DFT results

LuTeCl (Pmmn)
functional: HSE06 hybrid DFT
calculated least direct gap: 2.10 eV
calculated band gap with spin-orbit coupling: 1.70 eV
calculated least direct gap with spin-orbit coupling: 2.01 eV

cubic Rb₂TeI₆
functional: HSE06 hybrid DFT
calculated least direct gap: 2.10 eV
calculated band gap with spin-orbit coupling: 1.49 eV
calculated least direct gap with spin-orbit coupling: 1.81 eV
experiment: Rb2TeI6 (P4/mnc): optical gap = 1.43 eV (optical)

CuAlSeS (I2₁2₁2₁)
functional: r2SCAN meta-GGA
calculated least direct gap: 1.82 eV

ordered K₀.₅Na₀.₅S (P6̄2m)
functional: HSE06 hybrid DFT
calculated least direct gap: 2.67 eV
calculated band gap with spin-orbit coupling: 2.22 eV

SrOsO₅ (Cc)
functional: HSE06 hybrid DFT
calculated least direct gap: 3.01 eV
calculated band gap with spin-orbit coupling: 2.76 eV
calculated least direct gap with spin-orbit coupling: 2.88 eV

Ba2La4CuPtO10 (Cmmm)
functional: r²SCAN+U
calculated least direct gap: 1.74 eV
calculated band gap with spin-orbit coupling: 1.59 eV

SrRhO₃ (Pnma)
functional: HSE06 hybrid DFT
calculated least direct gap: 0.49 eV

Rb₄Na₂BiSb (P6̄m2)
functional: HSE06 hybrid DFT
calculated least direct gap: 0.58 eV
calculated band gap with spin-orbit coupling: 0.10 eV
calculated least direct gap with spin-orbit coupling: 0.10 eV

AgPdCl₂F₄ (P1̄)
functional: HSE06 hybrid DFT
calculated least direct gap: 1.02 eV

La₃NSe₃ (C2/m)
functional: HSE06 hybrid DFT
calculated least direct gap: 2.38 eV
calculated band gap with spin-orbit coupling: 2.22 eV

SrI2·H2O (Pnma)
functional: HSE06 hybrid DFT
calculated least direct gap: 4.77 eV
calculated band gap with spin-orbit coupling: 4.47 eV
calculated least direct gap with spin-orbit coupling: 4.47 eV

Ba₂PdPuO₆ (Fm3̄m)
functional: HSE06 hybrid DFT
calculated least direct gap: 1.28 eV

Ca₂BiMnO₆ (C2/m)
functional: HSE06 hybrid DFT
calculated least direct gap: 1.82 eV

Sr₂P₂S₆ (P2₁/c)
functional: HSE06 hybrid DFT
calculated least direct gap: 4.27 eV
calculated band gap with spin-orbit coupling: 4.26 eV

MoICl3 (Cc)
functional: HSE06 hybrid DFT
calculated least direct gap: 0.26 eV

VOF₂ (P1)
functional: HSE06 hybrid DFT
calculated least direct gap: 2.75 eV

Rb₃MoF₈ (Cmc2₁)
functional: HSE06 hybrid DFT
calculated least direct gap: 2.24 eV

BaVN₃ (Cmcm)
functional: HSE06 hybrid DFT
calculated least direct gap: 0.34 eV
calculated band gap with spin-orbit coupling: 0.28 eV
calculated least direct gap with spin-orbit coupling: 0.34 eV

C₂₆H₂₂Ag₂F₁₄O₄S₂ (P1̄)
functional: HSE06 hybrid DFT
calculated least direct gap: 4.33 eV
calculated band gap with spin-orbit coupling: 4.29 eV

RbFeCoAs₂ (I4̄m2)
functional: HSE06 hybrid DFT
calculated least direct gap: 0.43 eV

CaNb₂O₃(PO₄)₂ (C2/c)
functional: GW (G₀W₀@r²SCAN)
calculated least direct gap: 4.85 eV
quasiparticle weight at valence top: 0.75
quasiparticle weight at conduction bottom: 0.78
calculated band gap with spin-orbit coupling: 4.82 eV
calculated least direct gap with spin-orbit coupling: 4.84 eV

CaTeF₆ (C2/m)
functional: r2SCAN meta-GGA
calculated least direct gap: 4.87 eV
calculated band gap with spin-orbit coupling: 4.51 eV

LiVO₂ (C2/m)
functional: HSE06 hybrid DFT
calculated least direct gap: 3.01 eV

Cs₂Rb₄BiSb (P6̄m2)
functional: HSE06 hybrid DFT
calculated least direct gap: 0.51 eV
calculated band gap with spin-orbit coupling: 0.09 eV
calculated least direct gap with spin-orbit coupling: 0.27 eV

C₁₂H₃₂CaO₁₉ (C2)
functional: HSE06 hybrid DFT
calculated least direct gap: 6.57 eV
calculated band gap with spin-orbit coupling: 6.49 eV

Ba5Mo2O10 (Cc)
functional: HSE06 hybrid DFT
calculated least direct gap: 1.88 eV

Cs₂ZnI₄ (Pnma)
functional: r²SCAN+rVV10
calculated least direct gap: 3.83 eV
calculated band gap with spin-orbit coupling: 3.60 eV

Rb2PtF6 (P-3m1)
functional: GW (G₀W₀@r²SCAN)
calculated least direct gap: 7.13 eV
quasiparticle weight at valence top: 0.81
quasiparticle weight at conduction bottom: 0.82
calculated band gap with spin-orbit coupling: 6.89 eV
calculated least direct gap with spin-orbit coupling: 6.91 eV

CaSiO₃ (C2/c)
functional: HSE06 hybrid DFT
calculated least direct gap: 6.59 eV
calculated band gap with spin-orbit coupling: 6.59 eV

CsHSi2O5 (Pnma)
functional: HSE06 hybrid DFT
calculated least direct gap: 6.61 eV
calculated band gap with spin-orbit coupling: 6.60 eV

C₈H₁₂BiCu₂I₅N₄ (P1̄)
functional: HSE06 hybrid DFT
calculated least direct gap: 3.19 eV
calculated band gap with spin-orbit coupling: 2.14 eV
calculated least direct gap with spin-orbit coupling: 2.17 eV

SrZnB₂O₅ (C2)
functional: HSE06 hybrid DFT
calculated least direct gap: 6.06 eV
calculated band gap with spin-orbit coupling: 5.53 eV